Benchmark for galaxite (MnAl2O4)

Bulk modulus. Calculations give 209 GPa with DFT (LDA), 171 GPa with vdW-DF2, 190 GPa with revTPSS, 188 GPa with vdW-DF3-opt2, 178 GPa with PBE+U, 201 GPa with PBE0, 201 GPa with hybrid DFT (HSE06), 168 GPa with PET-OMat, Reuss's bound at 300 K, on a structure that the potential relaxed and DFT didn't, 207 GPa with r2SCANh, 200 GPa with DFT (r2SCAN), 191 GPa with DFT-PBEsol, 213 GPa with r2SCAN0, 180 GPa with DFT-PBE and 210 GPa with HSEsol. Experiment gives 200 GPa (single crystal, Brillouin scattering).

Highest zone-center phonon (calculated without LO-TO splitting). Calculations give 754 cm⁻¹ with PBEsol+U and 780 cm⁻¹ with r2SCAN+U. Measurements give 775 cm⁻¹ (single crystal, Raman).

Density. Calculations give 4.18 g/cm³ with r2SCAN+U+rVV10, 4.18 g/cm³ with hybrid DFT (HSE06), 4.19 g/cm³ with DFT-PBEsol, 4.15 g/cm³ with r2SCAN+U, 4.2 g/cm³ with r2SCAN+rVV10, 4.2 g/cm³ with SCAN, 4.072 g/cm³ with DFT-PBE and 4.17 g/cm³ with DFT (r2SCAN). Measurements give 4.08 g/cm³ (spinel, X-ray density) and 4.078 g/cm³ (galaxite, X-ray density).

Formation energy. Calculations give -2.811 eV/atom with DFT (LDA), -2.84 eV/atom with hybrid DFT (HSE06), -2.725 eV/atom with rVV10, -2.603 eV/atom with DFT-PBEsol, -2.997 eV/atom with r2SCANh, -2.399 eV/atom with RPBE, -2.628 eV/atom with BEEF-vdW, -2.933 eV/atom with DFT (r2SCAN), -2.853 eV/atom with optB88-vdW, -2.904 eV/atom with vdW-DF2, -2.958 eV/atom with SCAN, -2.986 eV/atom with r2SCAN+D4, -2.858 eV/atom with PBE0 and -2.535 eV/atom with DFT-PBE. Experiment gives -2100 kJ/mol, or -3.11 eV/atom (formation enthalpy, 298 K, thermochemical tables), -2100 kJ/mol, or -3.1098 eV/atom (formation enthalpy, 298 K) and -2104.6 kJ/mol, or -3.116 eV/atom (formation enthalpy, 298 K).

C11. Calculations give 262 GPa with optB86b-vdW, 280 GPa with r2SCAN+rVV10, 269 GPa with DFT-PBEsol, 253 GPa with DFT-PBE, 283 GPa with r2SCANh, 276 GPa with PBE0, 253 GPa with rVV10, 263 GPa with vdW-DF-cx, 262 GPa with rev-vdW-DF2, 275 GPa with hybrid DFT (HSE06), 261 GPa with revTPSS, 273 GPa with MS2, 295 GPa with DFT (LDA) and 277 GPa with DFT (r2SCAN). Measurements give 271.3 GPa (single crystal, Brillouin scattering).

C44. Calculations give 91.8 GPa with optB86b-vdW, 106 GPa with DFT (r2SCAN), 92.6 GPa with DFT-PBE, 114 GPa with PBE0, 87.2 GPa with DFT (LDA), 92.3 GPa with rev-vdW-DF2, 114 GPa with hybrid DFT (HSE06), 90.1 GPa with DFT-PBEsol, 112 GPa with r2SCAN+U, 107 GPa with PBE+U, 92 GPa with vdW-DF3-opt2, 87.8 GPa with revTPSS, 112 GPa with r2SCANh and 90.9 GPa with rVV10. Measurements give 124.9 GPa (single crystal, Brillouin scattering).